First-principles data

Within r2SCANh, a neutral Ge vacancy (site 4 of 6) in Ge$_6$Se$_3$SnTe$_4$ (#8) (cell size N$_{atoms}$ = 42) is found to have a computed widest DOS gap near the Fermi level E$_F$ of 0.534 eV.

Within AK13, neutral vanadium on the In site (site 2 of 2) in AlIn$_2$O$_6$V (#146) (cell size N$_{atoms}$ = 40) is found to have a computed widest DOS gap near the Fermi level E$_F$ of 0.906 eV and a computed E$_{LUMO}$ − E$_{HOMO}$ of 0.906 eV.

A sheet of I$_2$Se$_2$Zr was studied in HSEsol, where its computed widest DOS gap near the Fermi level E$_F$ equals 2.165 eV and its computed E$_{LUMO}$ − E$_{HOMO}$ equals 2.165 eV.

Measurements on O2Ti (Pbcn) find an optical gap of 3.18 eV (nanostructure, roughly, taken as an indirect gap, at an unstated temperature, by EELS and diffuse reflectance, on a nanocrystalline powder). A substitutional Cu impurity at the Ti site in O$_2$Ti-II (#60) (25% Cu doping) was studied in TPSS, where its computed widest DOS gap near the Fermi level E$_F$ equals 1.911 eV and its computed E$_{LUMO}$ − E$_{HOMO}$ equals 0.000 eV.